{"compound": "Cu₅In₂Sn₂", "space_group": "P-3m1, no. 164", "system": "at p = 0.5 GPa", "method": "PBEsol", "remark": "doubtful: the average over energy may be far from the value at the Fermi level itself, and can even change the other way", "density of states within about 0.2 eV of the Fermi level [states/eV per atom]": 0.347}
{"compound": "BaIrSiO₆", "space_group": "P312, no. 149", "system": "sheared by +6.75% between the [0001] and [11-20] axes", "method": "rev-vdW-DF2", "density of states within about 0.2 eV of the Fermi level [states/eV per atom]": 0.650, "spin polarisation near the Fermi level [%]": 27.39, "largest spin moment on one atom [μB]": 0.774}
{"compound": "W2Co3Ag3", "space_group": "Amm2", "method": "r2SCAN", "density of states within about 0.2 eV of the Fermi level [states/eV per atom]": 0.964}
{"compound": "TaCo₂Pd", "space_group": "Pmmn, no. 59", "method": "PBEsol", "density of states within about 0.2 eV of the Fermi level [states/eV per atom]": 0.951, "spin polarisation near the Fermi level [%]": -46.09, "largest spin moment on one atom [μB]": 0.477}
{"compound": "Fe5Hg", "space_group": "Cmmm", "method": "LDA", "density of states within about 0.2 eV of the Fermi level [states/eV per atom]": 0.900, "spin polarisation near the Fermi level [%]": -25.01, "largest spin moment on one atom [μB]": 2.397}
{"compound": "V₆PdGa", "space_group": "Pm-3, no. 200", "method": "PBEsol+SOC", "density of states within about 0.2 eV of the Fermi level [states/eV per atom]": 1.700, "largest spin moment on one atom [μB]": 0.078, "largest orbital moment on one atom, in size [μB]": 0.003}
{"compound": "Hf₂Cu₆C", "space_group": "Fm-3m, no. 225", "method": "PBEsol", "density of states within about 0.2 eV of the Fermi level [states/eV per atom]": 0.821}
{"compound": "Mn₅Ni", "space_group": "P-62m, no. 189", "method": "optB88-vdW", "density of states within about 0.2 eV of the Fermi level [states/eV per atom]": 1.347}
{"compound": "Rh₂NiCuAl₄", "space_group": "Amm2, no. 38", "system": "at p = 10 GPa", "method": "LDA", "remark": "doubtful: the average over energy may be far from the value at the Fermi level itself, and can even change the other way", "density of states within about 0.2 eV of the Fermi level [states/eV per atom]": 0.364}
{"compound": "BaYCu₂Ga₂", "space_group": "P-3m1, no. 164", "system": "+2.4% [1-100] uniaxial strain", "method": "HSE06", "density of states within about 0.2 eV of the Fermi level [states/eV per atom]": 0.464}
{"compound": "Nb₄Ta₃Mo₂", "space_group": "P-3m1, no. 164", "system": "at p = 2 GPa", "method": "TM", "remark": "doubtful", "density of states within about 0.2 eV of the Fermi level [states/eV per atom]": 1.017}
{"compound": "WNb2S6", "space_group": "P-6m2", "system": "at 2 GPa", "method": "r2SCAN+D3(BJ)", "density of states within about 0.2 eV of the Fermi level [states/eV per atom]": 0.555}
{"compound": "ZrPtAu₇", "space_group": "Imm2, no. 44", "method": "HSE06", "density of states within about 0.2 eV of the Fermi level [states/eV per atom]": 0.341}
{"compound": "CrTiBr₅", "space_group": "Immm, no. 71", "method": "PBEsol", "density of states within about 0.2 eV of the Fermi level [states/eV per atom]": 0.525, "spin polarisation near the Fermi level [%]": 96.31, "largest spin moment on one atom [μB]": 3.753}
{"compound": "SrLa₂Ag₃Au₃", "space_group": "P-62m, no. 189", "method": "HSE06", "density of states within about 0.2 eV of the Fermi level [states/eV per atom]": 0.551}
{"compound": "Mg₂Sc₆O", "space_group": "Fm-3m, no. 225", "system": "(110) in-plane biaxial strain of -3%", "method": "revTPSS", "density of states within about 0.2 eV of the Fermi level [states/eV per atom]": 1.042}
{"compound": "cubic ZrCuF₆", "space_group": "Fm-3m, no. 225", "method": "r2SCAN", "remark": "doubtful: the average over energy may be far from the value at the Fermi level itself, and can even change the other way", "density of states within about 0.2 eV of the Fermi level [states/eV per atom]": 0.531}
{"compound": "VPt₇", "space_group": "Fm-3m, no. 225", "system": "at p = 8 GPa", "method": "r2SCAN", "density of states within about 0.2 eV of the Fermi level [states/eV per atom]": 1.256, "spin polarisation near the Fermi level [%]": 28.80, "largest spin moment on one atom [μB]": 1.923}
{"compound": "Fe₃Se₄", "space_group": "C2/m, no. 12", "system": "ε = -3% along [100], all other strain components zero", "method": "PBEsol", "density of states within about 0.2 eV of the Fermi level [states/eV per atom]": 0.850, "spin polarisation near the Fermi level [%]": -5.47, "largest spin moment on one atom [μB]": 0.731, "uniaxial stress, positive in tension [GPa]": -4.769, "experiment": "unstrained Fe3Se4 (monoclinic Cr3S4 type, C2/m): ordered moment 2.89 μB (powder, for Fe, 4.2 K, neutron diffraction)"}
{"compound": "Hf₃Zr₃PtCu", "space_group": "R3, no. 146", "method": "PBEsol", "density of states within about 0.2 eV of the Fermi level [states/eV per atom]": 1.178}
{"compound": "FeNiAs", "space_group": "P-62m, no. 189", "method": "WC", "remark": "not the ground state", "density of states within about 0.2 eV of the Fermi level [states/eV per atom]": 0.858, "spin polarisation near the Fermi level [%]": -54.93, "largest spin moment on one atom [μB]": 1.571}
{"compound": "VPtSSe3", "space_group": "P3m1", "system": "on the lattice of TaPtSSe3", "method": "r2SCAN+SOC", "density of states within about 0.2 eV of the Fermi level [states/eV per atom]": 0.435, "largest spin moment on one atom [μB]": 1.468, "largest orbital moment on one atom, in size [μB]": 0.033}
{"compound": "Ta₄Pt₅Pd", "space_group": "P4/mmm, no. 123", "system": "+3% [100] uniaxial strain", "method": "PBEsol", "density of states within about 0.2 eV of the Fermi level [states/eV per atom]": 0.709, "uniaxial stress, positive in tension [GPa]": 7.951}
{"compound": "MoPd8", "space_group": "I4/mmm", "system": "-0.75% biaxial strain in the (001) plane", "method": "r2SCAN", "remark": "doubtful: the average over energy may be far from the value at the Fermi level itself, and can even change the other way", "density of states within about 0.2 eV of the Fermi level [states/eV per atom]": 0.788}